Simulation summary

MnSiO4 [Cmmm] was studied in PBE, where its maximum site-projected spin moment equals 2.286 Bohr magnetons.
Within LDA, the TlSe-type InTe(1 0 1) surface (11.0 Å film) is found to have a calculated E_g of 0.43 eV. In the lab, bulk InTe (I4/mcm) shows a band gap of 0.22 eV (polycrystal, optical absorption).
the MnTaSi4(1 0 0) surface [C2/m] (11.7 Å film) was studied in PBEsol, where its electronic DOS in a window of about ±0.2 eV centered on the Fermi energy equals 0.472 states/eV per atom, its spin polarization near the Fermi level equals 5.94 % and its maximum site-projected spin moment equals 1.462 Bohr magnetons.
Within PBEsol, TiZr2HfO8 [C222] is found to have a formation energy from the elements of -3.44 eV/atom.
the VTi2N3(0 0 1) surface [I4/mmm] (18.8 Å film) was studied in LDA (remark: doubtful: it includes the strain energy of another functional's geometry), where its E_surf equals 1.45 J/m^2.
Within HSE06, TiK2F6 [P-3m1] is found to have a calculated max. energy gap near E_F of 7.168 eV and a calculated HOMO-LUMO gap of 7.168 eV.
the IrLi(11-20) surface [P-6m2] (4.0 Å film) was studied in LDA, where its calculated E_g equals 0.00 eV.
Within PBE+D3(BJ), a two-dimensional crystal of rhombohedral Bi2Se3 (2 layers) is found to have an average nearest-neighbor distance of 2.900 Å, a height difference Δz between the highest and lowest atoms of 16.55 Å and a mean layer spacing of 9.532 Å.
Within PBE, the ilmenite-type TiZnO3(0001) surface (4.7 Å film) is found to have an ionisation energy of 6.00 eV.
A two-dimensional crystal of TiPbCl6 [R3] (2 layers) was studied in LDA, where its conduction-band effective mass equals 3.77 m₀.
Within PET-OMat-S (machine-learned potential), YSc3Al2N6 [C2] is found to have a mean atomic volume of 11.2 Å3/atom.
the InAl5P3As3(0 1 0) surface [Cm] (6.0 Å film) was studied in LDA, where its electron affinity χ equals 5.16 eV.
Within PBE+D3(BJ), Sn3S4TeSe [P3m1] is found to have a volumetric mass density of 5.265 g/cm^3, an average nearest-neighbor distance of 2.650 Å, a lattice parameter a of 3.747 Å, a length of lattice vector c of 17.92 Å, an average distance from Se to its 3 nearest neighbors of 2.699 Å and an average distance from Te to its 3 nearest neighbors of 2.906 Å.
the zinc blende SnGe(1 1 0) surface (11.0 Å film, hydrogen-capped) was studied in PBEsol, where its ionisation energy equals 4.45 eV.
Within LDA, the ZnCdO2(0 1 0) surface [Pmc21] (6.0 Å film) is found to have a calculated min. direct gap of 1.063 eV.
Within PBEsol, Ru2YSi2 [I4/mmm] is found to have an electronic DOS in a window of about ±0.4 eV centered on the Fermi energy of 0.519 states/eV per atom.
Within PBE+D3(BJ), BiInSe3 [P21/m] is found to have a lattice parameter a of 7.057 Å, a b of 4.045 Å, a length of lattice vector c of 9.608 Å, a volumetric mass density of 6.995 g/cm^3, an average nearest-neighbor distance of 2.775 Å and an angle between the a and c axes of the conventional cell of 103.9 deg.
A sheet of 1T-HfS2 [P-3m1] (3 layers) was studied in rVV10, where its conduction-band effective mass equals 0.47 m₀.
A neutral niobium antisite on the titanium site in NbTaTi2Si8 [Cm] (24-atom cell, from the pure elements) was studied in PET-OMat-S (machine-learned potential), where its energy of formation equals 0.46 eV.
Within r2SCAN, the (100) surface of Rb2CdCl4 [I4/mmm] (10.4 Å film) is found to have an ionisation energy of 6.53 eV.
Within PBE+D3(BJ), a two-dimensional crystal of Ge3H is found to have an ionisation energy of 4.46 eV.
Within r2SCAN, a neutral scandium antisite on the magnesium site in B2 ScMg (32-atom cell) is found to have an electronic DOS in a window of about ±0.4 eV centered on the Fermi energy of 1.106 states/eV per atom.
PdHfSi [Pnma] was studied in PBE, where its formation energy from the elements equals -0.94 eV/atom.
Within PBEsol, Fe2TeS3 [Pm] (remark: doubtful: the gap is so narrow that the bands may be inverted) is found to have a conduction-band effective mass of 1.83 m₀.
A slab cut parallel to the (001) plane of SnO2 (about 8 Å thick, with Hf for the outermost Sn) was studied in RPBE, where its electron affinity χ equals 3.66 eV.
Ga substituting for Sn in SnSb2Se2Te2 [R-3m] (1 in 4) was studied in r2SCAN, where its lattice parameter a equals 4.248 Å, its length of lattice vector c equals 38.04 Å, its avg. dopant–NN distance (6 neighbors) equals 2.710 Å and its per-atom volume change ΔV/V_0 equals -1.165 %.
the CdCoAs(1 0 0) surface [P4/nmm] (8.0 Å film) was studied in PBE, where its calculated E_g equals 0.00 eV.
A (0001)-oriented surface of gray antimony (Sb) (18.4 Å film) was studied in PBEsol, where its work function equals 4.31 eV. As measured, Sb (R-3m) has a work function of 4.55 eV (polycrystal, preferred literature value).
Within PBE, the (010) surface of TiNbMo2 [Imm2] (4.4 Å film) is found to have an electronic DOS in a window of about ±0.2 eV centered on the Fermi energy of 1.292 states/eV per atom.
A neutral vacancy on the aluminum sublattice (4-fold site) in Al4SiO8 [C2/m] (26-atom cell, from the pure elements) was studied in SevenNet-l3i5 (machine-learned potential), where its energy of formation equals 11.51 eV.
A neutral Be-on-Au antisite in AuBe [P213] (32-atom cell, Be-rich) was studied in PBE (remark: doubtful: it includes the strain energy of another functional's geometry), where its energy of formation equals 0.33 eV.
Within HSEsol, a two-dimensional crystal of NbCrSe2S2 is found to have a net magnetic moment μ of 0.48 μ_B/atom.